Cu2GeMgSe4 [I-42m, No. 121]; HSE; cell volume per atom: 22.9 Å³/atom
rubidium mercury bromide (RbHgBr3) [C2/m, No. 12]; PET-OMat-S (machine-learned potential); cell volume per atom: 40.6 Å³/atom
Sr2Cu2Zn intermetallic [C2/m, No. 12]; DFT-LDA; cell volume per atom: 21.7 Å³/atom
niobium molybdenum carbide (NbMo2C3) [P-62c, No. 190]; OFR2; cell volume per atom: 10.7 Å³/atom
TiRh8 intermetallic [I4/mmm, No. 139]; GGA-PBEsol; cell volume per atom: 13.6 Å³/atom
2H-WTe2 [P63/mmc]; r²SCAN+rVV10; cell volume per atom: 25.8 Å³/atom
Cl2F2La2Se [R-3m, No. 166]; r²SCAN+D3(BJ); cell volume per atom: 22.6 Å³/atom
barium indium telluride (BaIn2Te4) [P4/nbm, No. 125]; r²SCAN+D4; cell volume per atom: 37.9 Å³/atom
Br2I2Zr [C2/c, No. 15]; HSE06+D3; cell volume per atom: 39.3 Å³/atom
Ba4SrZn5 [P4/mmm]; r²SCAN; cell volume per atom: 32.9 Å³/atom
In2N4SiZn [I-42m, No. 121]; r²SCAN; cell volume per atom: 12.8 Å³/atom
titanium tantalum antimonide (Ti2TaSb) [P4/mmm, No. 123]; r²SCAN; cell volume per atom: 18.0 Å³/atom
CaPtO3 [P6322]; SevenNet-0 (machine-learned potential); cell volume per atom: 14.2 Å³/atom [measured: CaPtO3 (Cmcm): volume 11.40 Å³/atom (diffraction)]
Rb3AuI2 [I4/mmm]; r²SCAN; cell volume per atom: 48.2 Å³/atom
SnGe5Se12 [C2]; GGA-PBEsol; cell volume per atom: 29.4 Å³/atom
ordered Hg0.5Zn0.5S0.75Te0.25 [P3m1, No. 156]; MACE-MPA-0 (machine-learned potential); cell volume per atom: 25.5 Å³/atom
Hf2CrRh intermetallic [P4/mmm, No. 123]; r²SCAN; cell volume per atom: 16.9 Å³/atom
hafnium telluride (Hf3Te) [I-4, No. 82]; r²SCAN; cell volume per atom: 22.0 Å³/atom
Ca2LaIr intermetallic [Pnma, No. 62]; GGA-PBEsol; cell volume per atom: 29.3 Å³/atom
B20 PtAl [P213]; r²SCAN; cell volume per atom: 14.5 Å³/atom
Cl2FK [P4/mmm, No. 123]; PET-MAD-S 1.6+D3(BJ) (machine-learned potential); cell volume per atom: 23.9 Å³/atom
titanium chromium nitride (Ti4CrN5) [I4/mmm, No. 139]; MACE-MPA-0 (machine-learned potential) (remark: not the ground state); cell volume per atom: 9.4 Å³/atom
Ru3PtCu2Al2 [Fmmm]; r²SCAN; cell volume per atom: 13.1 Å³/atom
molybdenum tin telluride (Mo2Sn3Te10) [C2/m, No. 12]; MACE-MPA-0 (machine-learned potential) (remark: doubtful: it relaxed to a cell whose proportions differ from the given one's by over 8%); cell volume per atom: 30.3 Å³/atom
Ru2Rh2Co5 intermetallic [Imm2, No. 44]; GGA-PBEsol; cell volume per atom: 11.7 Å³/atom
MnPd4Pt intermetallic [C2/m, No. 12]; HSE (remark: not the ground state); cell volume per atom: 15.1 Å³/atom
lanthanum niobate [P2/c, No. 13]; SevenNet-0 (machine-learned potential); cell volume per atom: 14.2 Å³/atom [measured: LaNbO4 (C2/c): volume 13.95 Å³/atom (diffraction)]
rubidium potassium gold bromide (RbKAuBr4) [Pmmm, No. 47]; rSCAN; cell volume per atom: 36.0 Å³/atom
F2O6P2Sn [P-3, No. 147]; SevenNet-l3i5+D3(BJ) (machine-learned potential); cell volume per atom: 13.8 Å³/atom
PtAg4Cu3 intermetallic [Pmmm, No. 47]; GGA-PBEsol; cell volume per atom: 14.5 Å³/atom
yttrium germanide (Y2Ge3) [Immm, No. 71]; PET-OMat-S (machine-learned potential); cell volume per atom: 22.1 Å³/atom
ordered Ga0.5Al0.5P [Cm, No. 8]; DFT-LDA; cell volume per atom: 20.1 Å³/atom